DFT results

compound & space group & system & method & remark & result & measured \\
\hline
CoPdSi2 & P21/m & 1 + 1 superlattice & MACE-MPA-0 (machine-learned potential) & - & Debye temperature from elastic constants 440.0 K & - \\
LaCuAuGaGe & P-4m2 & 2 + 2 superlattice & PBEsol & - & bulk elastic modulus 103 GPa & - \\
Y4GePTe2 & Cmmm & - & HSE06 & - & E_form -1.48 eV/atom & - \\
NiAs-type barium monoxide & - & - & HSE06 & - & C44 21.88 GPa; Poisson's ratio (Hill) 0.324; longitudinal sound speed in the polycrystalline material 4.261 km/s; polycrystalline transverse sound velocity 2.175 km/s; Debye temperature from elastic constants 265.4 K & BaO (NaCl type, Fm-3m): Debye temperature 291 K (from elastic constants); BaO (rock salt, Fm-3m): Poisson's ratio 0.297 (298 K, adiabatic, Hill average of single-crystal constants, ultrasonic pulse), longitudinal speed of sound 4.523 km/s (298 K, adiabatic, Hill average of single-crystal constants, ultrasonic pulse), transverse speed of sound 2.43 km/s (polycrystal) \\
Nb2B3 & Cmcm & - & r²SCAN & - & average DOS within approximately ±0.4 eV of the Fermi level 0.265 states/eV per atom & - \\
3R-niobium disulphide & - & - & rVV10 & - & volume per atom 20.0 Å3/atom & - \\
MgFePdPt & Pmmm & 1 + 1 superlattice & PBEsol & - & calculated electronic band gap 0.00 eV & - \\
FrZnAs & P-6m2 & - & PBEsol & - & E_form -0.36 eV/atom & - \\
MgCdSc4O2 & R-3m & 2 + 2 superlattice & PBEsol & - & average DOS within approximately ±0.4 eV of the Fermi level 0.601 states/eV per atom & - \\
CuScS2 & I-42d & - & r²SCAN & - & volume per atom 20.9 Å3/atom & CuScS2 (P3m1): volume 18.40 Å³/atom (diffraction) \\
chromium monophosphide & P63/mmc & - & HSE06 & - & E_form -0.11 eV/atom & CrP (Pnma): formation enthalpy -124 kJ/mol (give or take 0.044, at 298 K, by chemical transport) \\
LiAuS & Cmcm & - & r²SCAN & - & average electron effective mass 0.54 m_e & - \\
BaLaCuSe3 & P21/m & - & HSE06 & - & calculated electronic band gap 1.66 eV & - \\
V6GaNi & Pm-3 & 1 + 1 superlattice & r²SCAN & - & net magnetization 0.35 μB per atom & - \\
ZrMnGaC & P-6m2 & - & PBEsol & - & volume per atom 13.5 Å3/atom & - \\
chromium sulfide chloride & - & nanosheet & TM & doubtful & CBM depth below vacuum 4.81 eV & - \\